DFT results

We ran GW (G0W0 from PBEsol) on SnSbO2I (#107) and found that its calculated band gap is 1.94 eV. We ran HSE06 hybrid DFT on GeCl2 (germanium(II) chloride) (#19) and found that its calculated band gap is 3.31 eV. When Sc3SbBi2 (P-3m1) (on the lattice of Y3SbBi2) is calculated with HSE06 hybrid DFT, the calculated band gap is 0.00 eV. We ran HSE06 hybrid DFT on Ge2Sn5Si (Cmm2) (+3% biaxial strain in the (001) plane) and found that its calculated band gap is 0.00 eV. When AlBAs2 (#160) is calculated with LDA+SOC, the calculated band gap is 0.37 eV. When Y3Sc3PtSi2 (#189) is calculated with HSE06 hybrid DFT, the calculated band gap is 0.00 eV. When Ta3Mn3Ir3Al2Tl (#44) (ε_biax = -1.5% in the (001) plane) is calculated with SCAN+rVV10, the calculated band gap is 0.50 eV. We ran HSE06 hybrid DFT on bcc tungsten (+1.5% uniaxial strain parallel to [110]) and found that its calculated band gap is 0.00 eV. As measured, unstrained W (Im-3m) has a band gap of 0 eV (a metal, no gap). When ZrGeO4 (zirconium germanate) (#65) (ε_biax = -0.8% in the (010) plane) is calculated with HSE06 hybrid DFT, the calculated band gap is 3.23 eV. When Mg2Hg2ZnS5 (#160) (in the Cd2Hg2ZnS5 lattice) is calculated with r2SCAN meta-GGA, the calculated band gap is 0.83 eV. When tetragonal Sr2ZnMoO6 is calculated with HSE06 hybrid DFT, the calculated band gap is 3.79 eV. In experiments on Sr2ZnMoO6 (I4/m), the band gap is 2.7 eV (powder, diffuse reflectance). We ran PBEsol+D3(BJ) on SrAl2S4 (strontium thioaluminate) (#97) (ε_biax = -1.6% in the (110) plane) and found that its calculated band gap is 3.57 eV. When SrMnCoP2 (I-4m2) is calculated with PBEsol+DMFT, the calculated band gap is 0.00 eV. We ran r²SCANh+SOC on MgGa2HfO6 (#146) (uniaxial ε_[11-20] = +2.4%, ε⊥ = 0) and found that its calculated band gap is 5.03 eV. When Sr2WO5 (#15) is calculated with HSE12, the calculated band gap is 4.35 eV. Experimentally, Sr2WO5 (Pna21) has a band gap of 4.0 eV (powder, UV-vis diffuse reflectance). When Pt3TeSSe4 (Cm) is calculated with HSE06+D3(BJ), the calculated band gap is 0.00 eV. We ran r2SCAN meta-GGA on NiCu2Al3 (P-3m1) and found that its calculated band gap is 0.00 eV. When LaScCu2O2Te2 (#99) is calculated with HSE06 hybrid DFT, the calculated band gap is 1.08 eV. We ran TASK on BaCaCdTe3 (#63) and found that its calculated band gap is 2.68 eV. We ran revPBE0 on SrB2Te4 (#66) and found that its calculated band gap is 1.82 eV. We ran HISS on Ag2P2O7 (#12) and found that its calculated band gap is 0.58 eV. When BaSr3O4 (#221) (ε_biax = +1% in the (001) plane) is calculated with HSE06 hybrid DFT, the calculated band gap is 3.84 eV. When CdAlSbS (#160) is calculated with HISS, the calculated band gap is 1.35 eV. We ran evGW0@PBEsol on Au3TaSeTe3 (#160) and found that its calculated band gap is 1.43 eV. We ran HSE06 hybrid DFT on GeSi4 (I-4m2) (at 0.5 GPa) and found that its calculated band gap is 1.05 eV. When Si0.8Ge0.2 (alloy, amorphous) is measured, the optical gap is 1.62 eV (film, hydrogenated (a-Si1-xGex:H), glow discharge). We ran HSE12s on MgYFe4 (#216) and found that its calculated band gap is 0.00 eV. We ran HSE06 hybrid DFT on Sr2ZnBiAs (#36) and found that its calculated band gap is 0.61 eV. When ZnTiO3 (zinc metatitanate) (#36) (uniaxial ε_[010] = +3%, ε⊥ = 0) is calculated with r2SCAN meta-GGA, the calculated band gap is 2.73 eV. Experimentally, unstrained ZnTiO3 (R-3) has a band gap of 3.1 eV. We ran HSE06 hybrid DFT on AgSbO2 (#15) and found that its calculated band gap is 2.21 eV. When BiSbSSe2 (#156) is calculated with PBE0, the calculated band gap is 1.18 eV. We ran HSE12s on Si2SSe3 (Cm) and found that its calculated band gap is 2.91 eV. When SrLaAgCu (#216) (in the CaLaAgCu lattice) is calculated with MGGAC, the calculated band gap is 0.00 eV.